DFT results

formula, symmetry, case, method, result, observed
MgNa2SiSe4, "I-42m, no. 121", -, PBEsol, theoretical smallest direct gap 1.839 eV, -
AgZn3InS5, "P1, no. 1", -, HSE06, theoretical smallest direct gap 2.465 eV, -
Cs2RbRhCl6, "Fm-3m, no. 225", -, WC, theoretical smallest direct gap 1.657 eV, -
InGaAlN3, P3m1, "-3% biaxial strain in the (11-20) plane, other dimensions held", vdW-DF-C09, theoretical smallest direct gap 1.113 eV, -
InAlPSb, "R3m, no. 160", uniaxially strained by +1.2% along [1-100], PBEsol0, theoretical smallest direct gap 0.705 eV, -
Ag2CdSiSeTe3, "Cm, no. 8", biaxially strained by -2.4% in the (100) plane, LDA, theoretical smallest direct gap 0.205 eV, -
Cd2AlBiO6, "R3, no. 146", in the unit cell of Mg2AlBiO6, HSE06, theoretical smallest direct gap 2.651 eV, -
Ga3Al2P3As2, "Imm2, no. 44", in the unit cell of In3Al2P3As2, HSE06, theoretical smallest direct gap 1.396 eV, -
ordered Ga0.5Al0.5N, "Pmmn, no. 59", biaxially strained by -1% in the (100) plane, HSE06, theoretical smallest direct gap 3.852 eV, -
MgCd2ZnSe4, Pm, -, GW (G0W0 from r²SCAN), theoretical smallest direct gap 2.313 eV, -
KMg2Cd2As3, "R-3m, no. 166", -, HISS, theoretical smallest direct gap 1.179 eV; hole mass (harmonic mean over directions) 0.166 m_e, -
AuAlTe2, "R-3m, no. 166", -, HSE03+SOC, theoretical smallest direct gap 1.291 eV, -
ordered SnS1.5Se0.5, "Ima2, no. 46", biaxially strained by -2% in the (001) plane, HISS, theoretical smallest direct gap 1.711 eV, -
Ba5P4, Cmce, -1.5% biaxial strain in the (001) plane, AM05, theoretical smallest direct gap 1.064 eV, -
BaMgPH, "P6_3mc, no. 186", biaxially strained by -3% in the (0001) plane, EV93, theoretical smallest direct gap 1.967 eV, -
ordered In0.8Al0.2Sb, "I-4m2, no. 119", -, TASK, theoretical smallest direct gap 0.763 eV, -
ZnSe, -, -, r²SCAN, theoretical smallest direct gap 1.868 eV, "band gap 2.7 eV (zincblende, 298 K)"
NaSnSb, "R3m, no. 160", -, HSE12s, theoretical smallest direct gap 0.584 eV, -
BiSbSSe2, "P3m1, no. 156", -, PBE0, theoretical smallest direct gap 1.180 eV, -
Pb3Hf2TiO9, "P3m1, no. 156", -, MS0, theoretical smallest direct gap 3.193 eV, -
rock-salt ZnO, Fm-3m, -1% uniaxial strain along [001], AM05, theoretical smallest direct gap 2.302 eV, unstrained ZnO (P63mc): band gap 3.4 eV
CaS2, "Immm, no. 71", -, HSE06, theoretical smallest direct gap 2.891 eV, -
defect stannite CdIn2Te4, -, -, DD-RSH-CAM, theoretical smallest direct gap 1.483 eV, CdIn2Te4 (I-4): smallest direct gap 1.25 eV
Zn2SnSiN4, "I-4, no. 82", -, r²SCAN, theoretical smallest direct gap 1.959 eV, -